{"formula": "Ta2S5", "sg": "Cmmm", "xc": "r2SCAN", "DOS near E_F (about ±0.2 eV) [states/eV per atom]": 0.502}
{"formula": "Cr3Al2B2", "sg": "Cmmm", "case": "under biaxial strain of +2% in the (001) plane", "xc": "optPBE-vdW", "remark": "not the ground state", "total magnetic moment per atom [μ_B/atom]": 0.41}
{"formula": "Al6Pd5Ni", "sg": "Immm", "xc": "PBEsol+DMFT", "largest long-lived d-shell local moment in the paramagnetic state [μB]": 0.046, "max. d-shell μ_inst [μB]": 0.918, "quasiparticle mass renormalization": 1.035}
{"formula": "PdCrTe4", "sg": "P2/m", "xc": "HSE06", "DOS near E_F (about ±0.2 eV) [states/eV per atom]": 0.274, "spin polarization near E_F [%]": 10.31, "largest local spin magnetic moment μ_spin [μB]": 3.258}
{"formula": "CoNi3Si4", "sg": "R3", "case": "under biaxial strain of +3% in the (11-20) plane", "xc": "BEEF-vdW", "DOS near E_F (about ±0.2 eV) [states/eV per atom]": 0.325}
{"formula": "NaAg3HfTe4", "sg": "P-43m", "case": "ε_[001] = +1.6%, uniaxial", "xc": "LDA", "directionally averaged hole effective mass (harmonic mean) [m0]": 0.526}
{"formula": "ScNiGa5", "sg": "P4/mmm", "xc": "PBEsol+SOC", "DOS near E_F (about ±0.2 eV) [states/eV per atom]": 0.354}
{"formula": "Bi2GeTe4", "sg": "I-4m2", "xc": "AM05", "remark": "doubtful: it includes the strain energy of another functional's geometry", "formation energy [eV/atom]": -0.05, "measured": "Bi2GeTe4 (R-3m): formation enthalpy -114 kJ/mol"}
{"formula": "Ti6C3S2", "sg": "C2/m", "case": "(100)-plane biaxial strain: +2%, cell clamped out of plane", "xc": "HSE06", "DOS near E_F (about ±0.4 eV) [states/eV per atom]": 0.372, "E(ε) − E(0) [meV per atom]": 11.75, "mean in-plane stress σ_∥ (positive = tensile) [GPa]": 6.945}
{"formula": "C26H16Se2", "sg": "P2/c", "xc": "r2SCAN+D3(BJ)", "theoretical density [g/cm^3]": 1.726, "average nearest-neighbor distance ⟨d_NN⟩ [Å]": 1.190, "cell parameter a [Å]": 18.86, "b lattice parameter [Å]": 6.233, "c [Å]": 8.149, "β angle of the conventional unit cell [°]": 102.4}
{"formula": "RbKHfCl6", "sg": "I-4", "xc": "PET-OMAD-S+D3(BJ) (machine-learned potential)", "G_VRH [GPa]": 7.29, "modulus of elasticity (Hill average) [GPa]": 19.33, "C11 [GPa]": 33.64, "C12 [GPa]": 7.71, "C13 [GPa]": 15.07, "C33 [GPa]": 24.07}
{"formula": "C6H12N2S4", "sg": "P-1", "case": "under an applied pressure of 1 GPa", "xc": "LDA", "V/N [Å³ per atom]": 9.1}
{"formula": "Cu2ZnSnS4", "sg": "I-42m", "case": "ε_[110] = +2.25%, uniaxial", "xc": "HSE06", "calculated energy band gap [eV]": 1.24}
{"formula": "YPdAs2", "sg": "P4/nmm", "xc": "HSE06", "V/N [Å³ per atom]": 19.5}
{"formula": "MgTiCdGa", "sg": "Pmmm", "case": "-1% biaxial strain in the (010) plane", "xc": "PBEsol", "V/N [Å³ per atom]": 17.2}
{"formula": "MnGe", "sg": "P6/mmm", "xc": "PET-OMat-S (machine-learned potential)", "C44 [GPa]": 80.92, "isotropic Poisson ratio (VRH)": 0.212, "longitudinal acoustic velocity (polycrystalline average) [km s⁻¹]": 5.950, "isotropic aggregate V_S [km s⁻¹]": 3.596, "Debye temperature from elastic wave velocities [K]": 479.4}
{"formula": "Sn4Si9C", "sg": "Cm", "case": "ε_[001] = +0.8%, uniaxial", "xc": "r2SCAN", "E(ε) − E(0) [meV per atom]": 0.652, "σ_uniaxial (tensile > 0) [GPa]": 1.230}
{"formula": "As4Te2S", "sg": "R-3m", "xc": "r2SCAN+D3(BJ)", "bulk modulus B_0 [GPa]": 36}
{"formula": "Li3VO4", "sg": "P2/c", "case": "ε_[010] = -2%, uniaxial", "xc": "HSE06", "calculated direct band gap [eV]": 3.890, "E(ε) − E(0) [meV per atom]": 2.009, "σ_uniaxial (tensile > 0) [GPa]": -3.588, "measured": "unstrained Li3VO4 (Pmn21): optical gap 3.87 eV (single crystal, UV-visible transmission edge)"}
{"formula": "Pd6CuAu", "sg": "P2/m", "case": "in the unit cell of Ni6CuAu", "xc": "PBEsol", "DOS near E_F (about ±0.2 eV) [states/eV per atom]": 1.095}
{"formula": "Na4SnPb3Br12", "sg": "I4/m", "xc": "MACE-MPA-0+D3(BJ) (machine-learned potential)", "V/N [Å³ per atom]": 36.1}
{"formula": "Sc4RhCo2Ag", "sg": "R-3m", "xc": "PET-OMat-S (machine-learned potential)", "C44 [GPa]": 39.34, "isotropic Poisson ratio (VRH)": 0.336, "longitudinal acoustic velocity (polycrystalline average) [km s⁻¹]": 5.008, "isotropic aggregate V_S [km s⁻¹]": 2.487, "Debye temperature from elastic wave velocities [K]": 323.4}
{"formula": "CsMnFeCl6", "sg": "P312", "xc": "SOGGA", "remark": "not the ground state; doubtful: the smearing may have much effect on the result", "total magnetic moment per atom [μ_B/atom]": 1.07}
{"formula": "Ba3SrO4", "sg": "Cmmm", "xc": "TPSS", "remark": "doubtful", "electron band mass [m0]": 0.51}